Simulation summary

Cr3PtN (space group Pm-3m) (+3.6% biaxial strain in the (111) plane) was studied in MACE-MPA-0 (machine-learned potential), where its volume equals 11.8 Å³ per atom. Within DFT (PBE), AlGa$_5$N$_5$P (space group P3m1) ((0001) in-plane biaxial strain of +4.5%) is found to have a volume of 13.8 Å³ per atom. Within PET-OMat-S (machine-learned potential), Ni$_2$CoGeSi$_2$ (space group Pm) is found to have a volume of 12.0 Å³ per atom. Within PET-MAD-S 1.6 (machine-learned potential), TiNbAl4 (space group Amm2) is found to have a volume of 15.8 Å³ per atom. Within GFN1-xTB (tight binding), SnSi$_3$CGe$_3$ (space group Cm) is found to have a volume of 20.3 Å³ per atom. Within SevenNet-0 (machine-learned potential), Ga$_2$Fe$_3$Mn$_3$ (space group Amm2) ((010) in-plane biaxial strain of -1.5%) is found to have a volume of 11.8 Å³ per atom. Sn$_4$NiCo$_3$ (space group R3) was studied in DFT (PBEsol), where its volume equals 15.5 Å³ per atom. Within r²SCAN+D3(BJ)-ATM, AlNaTe$_2$ (space group Amm2) is found to have a volume of 28.2 Å³ per atom. PbGe (space group R-3m) was studied in rev-vdW-DF2, where its volume equals 27.5 Å³ per atom. Within DFT (PBEsol), Al$_2$Ta$_7$TiC$_6$ (space group P3m1) ((0001) in-plane biaxial strain of -0.5%) is found to have a volume of 12.5 Å³ per atom. Within DFT (PBEsol), PtIrGe2 (space group Pmc21) is found to have a volume of 15.7 Å³ per atom. GeGa$_2$Te$_4$ (space group I-4m2) was studied in DFT (PBE), where its volume equals 28.2 Å³ per atom. Within DFT-LDA, NiCoGeSi (space group Pmc2$_1$) (uniaxial strain ∥ [100]: -3%) is found to have a volume of 11.9 Å³ per atom. Within GFN1-xTB (tight binding), wurtzite InP (space group P63mc) is found to have a volume of 26.7 Å³ per atom. In experiments on InP (F-43m), the volume is 25.03 Å³/atom (diffraction). Within DFT (PBEsol), wurtzite MgO (space group P63mc) (-1.5% biaxial strain in the (11-20) plane) is found to have a volume of 11.7 Å³ per atom. Experimentally, unstrained MgO (Fm-3m) has a volume of 9.34 Å³/atom (300 K, diffraction). Within Stillinger-Weber (force field), Hg4SSeTe2 (space group P3m1) is found to have a volume of 29.9 Å³ per atom.